Computed values

With PBE0, we obtain for Au3PSe4 (No. 121) a theoretical smallest direct gap of 0.455 eV.
Calculations on SnGe2SiSe8 (No. 81) with MACE-MPA-0 (machine-learned potential) yield a volume of 30 Å³/atom.
With HSE06, we obtain for TaSeS (No. 10) a theoretical band gap of 0.0 eV. In the lab, TaSeS (phase not stated) shows a band gap of 0 eV (a metal, no gap).
With LDA, we obtain for SnCa8GeP2 (No. 139) (external pressure of 1 GPa) a density of states within about 0.4 eV of the Fermi level of 0.388 states/eV per atom.
With HSE06, we obtain for CsRbTe2 (Pmc21) (-2% biaxial strain in the (001) plane) (remark: without LO-TO splitting) a highest zone-center phonon frequency of 179 cm-1.
Calculations on AlAgS2 (No. 115) (external pressure of 0.5 GPa) with r2SCANh yield a volume of 21 Å³/atom. Experiment gives AlAgS2 (P3m1) at ambient pressure a volume of 18.14 Å³/atom (diffraction).
Calculations on Cu3Au-type Pt3Cr with BEEF-vdW yield a lowest optical phonon at the zone centre (negative if imaginary) of 112.4 cm⁻¹.
With r2SCAN, we obtain for Cd4Zn3S6Se (R3m) (-1% biaxial strain in the (0001) plane) (remark: without LO-TO splitting) a highest zone-center phonon frequency of 338 cm-1.